First-principles data

orthorhombic iron diantimonide (Pnnm) by r2SCAN meta-GGA => volume per atom 21.1 Å³/atom [experiment: volume 20.32 Å³/atom (diffraction)]
rhombohedral ZnBe4S5 (R3m) by HSE06 hybrid DFT => magnetic moment per atom 0.00 μB/atom
hexagonal MgTaB4 (P6/mmm) by DFT (PBE) => volumetric mass density 7.28 g/cm3, E_coh per atom 6.23 eV per atom, total DOS at the Fermi energy 0.29 per eV per atom
tetragonal NiPd6Zn2Tl (P4/nmm) by r2SCAN meta-GGA => incompressibility 158 GPa
rhombohedral BaCo(CO3)2 (R-3m) by r2SCAN meta-GGA => formation energy -1.89 eV per atom
rhombohedral PdZrF6 (R-3) by DFT (PBE) => magnetic moment per atom 0.00 μB/atom
orthorhombic LaSeI (Pmmn) by DFT (PBE) => volume per atom 46.5 Å³/atom
hexagonal KCuSe (P6_3/mmc) by r2SCAN+rVV10 => volumetric mass density 4.27 g/cm3, E_coh per atom 3.39 eV per atom
cubic ordered LiMg0.5Cd0.5 (F-43m) by r2SCAN meta-GGA => magnetic moment per atom 0.00 μB/atom
hexagonal GdAuSb (P6_3/mmc) by r2SCAN+rVV10 => maximum magnetic moment on an individual atom 7.09 μ_B, magnetization 0.00 T, absolute value of the spin polarization at E_F 0.0 %, min(E_non-FM) − E_FM -12 meV per magnetic atom
monoclinic CsFeZnP2 (P2_1/c) by r2SCAN+rVV10 => maximum magnetic moment on an individual atom 3.03 μ_B, magnetization 0.00 T, min(E_non-FM) − E_FM -447 meV per magnetic atom
chalcopyrite lithium gallium selenide by rev-vdW-DF2 => volumetric mass density 4.14 g/cm3, signed distance to the hull of all other phases (positive above) -64 meV per atom [experiment: LiGaSe2 (Pna21): density 4.24 g/cm³ (single crystal, calculated from X-ray cell)]
cubic Li3NiAs2 (Pn-3m) by DFT (PBE) => formation energy -0.37 eV per atom
tetragonal Mn4FeNi5 (P4/m) by r2SCAN meta-GGA => volume per atom 12.3 Å³/atom
orthorhombic Ag2RaGeS4 (I222) by DFT (PBEsol) => volume per atom 23.8 Å³/atom
BCT-zinc oxide by r2SCAN meta-GGA => volume per atom 12.3 Å³/atom [experiment: ZnO (P63mc): volume 11.80 Å³/atom (diffraction)]
sulvanite (Cu3VS4) by r2SCAN+rVV10 => magnetic moment per atom 0.00 μB/atom
orthorhombic Ca2CdAs2 (Cmc2_1) by r2SCAN with spin-orbit coupling => r²SCAN valence-band split-off gap Δ_so 0.237 eV, valence-band-edge spin splitting calculated with r²SCAN 1 meV, valence-band-edge Rashba constant calculated with r²SCAN 0.12 eV Å, single-axis spin fraction at the valence band edge in r²SCAN 72 %, CBM spin splitting (r2SCAN) 0.000 meV
triclinic Mn3O2(PO4)2 (P-1) by r2SCAN+U => formation energy -2.16 eV per atom
PaOs2Si2 (I4/mmm) by r2SCAN meta-GGA => volumetric mass density 13.36 g/cm3, signed distance to the hull of all other phases (positive above) -37 meV per atom, E_coh per atom 7.10 eV per atom, total DOS at the Fermi energy 0.51 per eV per atom
cubic Ac3Ni3Bi4 (I-43d) by r2SCAN meta-GGA (remark: the magnetic order is undecided) => maximum magnetic moment on an individual atom 0.11 μ_B, magnetization 0.02 T, absolute value of the spin polarization at E_F 31 %, min(E_non-FM) − E_FM 1 meV per magnetic atom
orthorhombic MgCoH3 (Pnma), transition: Néel by r2SCAN linear response, mean field => molecular-field Néel point from a linear-response calculation 1307 K
3R-Lu2CCl2 by HSE06 with spin-orbit coupling => difference between the direct and fundamental band gaps (HSE06+SOC) 0.13 eV, HSE06 energy gap without minus with spin-orbit interaction 0.01 eV
orthorhombic Rb2Mn3Te4 (Ibam) by r2SCAN meta-GGA => formation energy -0.94 eV per atom